{"compound": "zircon-type bismuth vanadate", "system": "+1.6% uniaxial strain along [100], other dimensions held", "method": "GGA-PBEsol", "remark": "without LO-TO splitting", "highest phonon wavenumber at q = 0 (without LO–TO splitting) [cm-1]": 852, "measured": "unstrained BiVO4 (I41/amd): highest zone-centre phonon = 858 cm⁻¹ (Raman)"}
{"compound": "tetragonal CsRbTe", "space_group": "P4/nmm, tetragonal", "system": "+1.5% biaxial strain in the (001) plane", "method": "r²SCAN", "ε⊥ (normal to the (001) plane) [%]": -1.317}
{"compound": "zinc blende beryllium sulfide", "system": "+2% biaxial strain in the (110) plane, other dimensions held", "method": "r²SCAN", "E_strained − E_unstrained [meV/atom]": 8.283, "average in-plane normal stress (+ tensile, − compressive) [GPa]": 4.545}
{"compound": "monoclinic Sn₃GeSe₄", "space_group": "Cm, monoclinic", "method": "LDA", "compression modulus [GPa]": 20}
{"compound": "orthorhombic SrSnO₂", "space_group": "Pmmn, orthorhombic", "method": "WC", "mean atomic volume [Å³ per atom]": 20.4}
{"compound": "hexagonal Sc₂AsTe", "space_group": "P6₃/mmc, hexagonal", "system": "-2% biaxial strain in the (0001) plane", "method": "TM", "mean atomic volume [Å³ per atom]": 21.8}
{"compound": "rhombohedral LiFeZr₂O₆", "space_group": "R3, rhombohedral", "method": "HSE", "D_calc [g/cm^3]": 4.944, "mean nearest-neighbor separation [Å]": 2.023, "unit cell dimension a [Å]": 5.335, "lattice parameter c [Å]": 13.95, "mean separation ⟨d⟩ between zirconium and its 6 closest neighbors [Å]": 2.103}
{"compound": "ZnO", "space_group": "F-43m", "system": "+0.8% biaxial strain in the (110) plane", "method": "GGA-PBEsol", "computed VBM–CBM gap [eV]": 0.58, "measured": "unstrained ZnO (zinc blende, F-43m): band gap = 3.27 eV"}